orthorhombic dicalcium silicide by DD-RSH-CAM => computed difference between the lowest direct and fundamental band gaps (E_dir − Eg) in DD-RSH-CAM 0.00 eV
Zr2IBr3 (space group Cm) by hybrid DFT (HSE06) => computed smallest direct gap 0.97 eV
sodium aurate (space group Cmcm, no. 63) by r2SCAN+rVV10 => net magnetic moment μ 0.0 μB per atom
2H-barium nickelate by DFT (PBE) => net magnetic moment μ 0.0 μB per atom
CoVO3 (space group Cmcm, no. 63) by DFT (r2SCAN) => max. atomic moment 2.45 Bohr magnetons, spontaneous magnetization 0.67 T, energy gain of the FM state over the most stable alternative spin configuration 3 meV per magnetic atom
Co2PtS3 (space group P42/mmc, no. 131) by r2SCAN+rVV10 => formation energy per atom -0.5 eV atom⁻¹
Na2ZnS2 (space group Ibam, no. 72) by hybrid DFT (HSE06) => computed band gap 3.6 eV
IrPSe (space group Pca21, no. 29) by HSE06+D3 => computed smallest direct gap 2.98 eV, theoretical density 10.61 g/cm³, energy above the lowest-energy combination of other phases -183 meV/atom; vs observed: IrPSe (pyrite type, P213): density 10.3 g/cm³ (298 K, ordered, X-ray density)
Ga2SO2F4(SO4)2 (space group Cm, no. 8) by r2SCAN+rVV10 => volume per atom 13 Å^3/atom
NaClO4·H2O (space group C2/c) by hybrid DFT (HSE06) => computed smallest direct gap 7.67 eV
CaOs2P2 (space group I4/mmm, no. 139) by r2SCAN+rVV10 => formation energy per atom -0.7 eV atom⁻¹
SrCaVN3 (space group C2/c, no. 15), no spin by DFT (r2SCAN) => theoretical density 4.10 g/cm³, cohesive energy (E_coh) 5.21 eV atom⁻¹
double perovskite Sr2YSbO6 by DFT (r2SCAN) => theoretical density 5.69 g/cm³, energy above the lowest-energy combination of other phases -72 meV/atom, cohesive energy (E_coh) 5.67 eV atom⁻¹
potassium aluminum molybdate (space group P-3m1, no. 164) by hybrid DFT (HSE06) => net magnetic moment μ 0.0 μB per atom
LuYNi2Sn (space group Pmmn, no. 59) by DFT (r2SCAN) => shear modulus μ 35 GPa, Young's modulus 94 GPa
AgZn2InTe4 (space group I-42m, no. 121) by HSEsol => net magnetic moment μ 0.0 μB per atom
NaSbBr6 (space group R-3, no. 148) by diffusion Monte Carlo on cohesion (with LDA's fixed nodes) => DMC cohesive energy 2.30 eV atom⁻¹
LaRh2Ga3 (space group P6/mmm, no. 191) by DFT (PBE) => formation energy per atom -0.7 eV atom⁻¹
CoMn3O4 (space group Cmmm, no. 65) by r2SCAN+U => volume per atom 11 Å^3/atom
Ba2AuBi (space group Fm-3m, no. 225) by r2SCAN+rVV10 => volume per atom 36 Å^3/atom
Hf3RhIr2Bi3 (space group P3m1, no. 156) by hybrid DFT (HSE06) => computed band gap 0.4 eV
Ir2Bi7I3 (space group Cm, no. 8) by r2SCAN+rVV10 => volume per atom 34 Å^3/atom
NaGeCl3 (space group Pnma) by r2SCAN+rVV10 => volume per atom 25 Å^3/atom
hcp calcium (space group P63/mmc, no. 194) by DFT (r2SCAN) => volume per atom 43 Å^3/atom; vs observed: Ca (Fm-3m): volume 43.93 Å³/atom (298 K, diffraction)